Computed values

We ran MACE-MPA-0+D3(BJ) (machine-learned potential) on ZnScAlO4 (R3m) and found that its elastic tensor component C44 is 50.57 GPa, its Poisson's ratio from the Hill-averaged bulk and shear moduli is 0.419, its longitudinal wave speed c_L in a polycrystal is 6.764 km/s, its polycrystalline transverse sound velocity is 2.523 km/s and its Debye temperature from elastic constants is 379.1 K. When Pb2RuGeO6 (I4/m) is calculated with DFT-PBEsol, the computed band gap is 0.00 eV. When BaSr2Ru3O9 (Cmmm) is calculated with MACE-MPA-0 (machine-learned potential), the V/N is 12.9 Å³ per atom. We ran DFT-PBEsol on CuAl2 (P-3m1) (at the lattice parameters of NiAl2) and found that its nearest-neighbor distance averaged over all atoms is 2.505 Å and its average distance from the Cu site to its 6 nearest neighbors is 2.505 Å. When strontiofluorite (SrF2) (pressurized to 2 GPa) is calculated with DFT-PBE, the lattice parameter along the a axis is 5.801 Å, the crystal density is 4.275 g/cm3, the nearest-neighbor distance averaged over all atoms is 2.512 Å, the minimum first-shell coordination distance d_min of F is 2.512 Å, the largest F–ligand distance in the first coordination shell is 2.512 Å and the volumetric strain is -2.855 %. In the lab, SrF2 (Fm-3m) at ambient pressure shows a density of 4.24 g/cm³ (293 K). In the lab, SrF2 (fluorite type (C1), Fm-3m) at ambient pressure shows a = 5.794 Å. When In2GaAlAs4 (Pm) is calculated with SevenNet-0 (machine-learned potential), the V/N is 26.6 Å³ per atom. When TiWGe2Si2 (C2) is calculated with RPBE, the electronic density of states near the Fermi level (within about 0.2 eV) is 0.349 states/eV per atom. We ran PBE+D3(BJ) on trigonal Te and found that its V/N is 32.0 Å³ per atom. Experimentally, Te (P3221) has a volume of 33.94 Å³/atom (diffraction). When ordered Cd0.25Mg0.75O (Cm) (sheared by +1.8% between the [010] and [001] axes) is calculated with PBE0@PBE, the computed E_g^dir is 3.963 eV. When PtAg3 (Pnnm) is calculated with PET-OMat-S (machine-learned potential), the isotropic shear modulus μ (Hill approximation) is 35.77 GPa and the Hill-averaged Young's modulus is 97.53 GPa. We ran DFT-PBE on Pb2ZrTiO6 (Pmm2) and found that its ε(0) is 144.5. Experiment gives PbZr0.5Ti0.5O3 (alloy) a static permittivity of 1800. When WMoN2 (P63/mmc) is calculated with SCAN (remark: doubtful: it includes the strain energy of another functional's geometry), the E_f is -0.32 eV per atom. We ran HSE06@PBE on an ultrathin sheet of In4TeSeS2 and found that its computed band gap is 1.87 eV. We ran MACE-MPA-0 (machine-learned potential) on CdMgGa4O8 (F-43m) and found that its isotropic shear modulus μ (Hill approximation) is 62.15 GPa, its Hill-averaged Young's modulus is 164.4 GPa, its elastic tensor component C11 is 200.6 GPa, its elastic tensor component C12 is 131.8 GPa, its elastic tensor component C44 is 92.37 GPa and its Poisson's ratio from the Hill-averaged bulk and shear moduli is 0.323. We ran GFN1-xTB (tight binding) on SnSiGe8C2 (Cm) and found that its electronic density of states near the Fermi level (within about 0.4 eV) is 0.352 states/eV per atom. We ran PET-OMat-S (machine-learned potential) on RbKCa2F6 (Fm-3m) and found that its V/N is 18.2 Å³ per atom.